antiperovskite Mn3AgN (Pm-3m): theory against experiment

Volume: calculated: SevenNet-l3i5 (machine-learned potential) 12.82 Å³/atom; r²SCAN 13.03 Å³/atom; GGA-PBE 12.42 Å³/atom | measured: 12.99 Å³/atom (diffraction)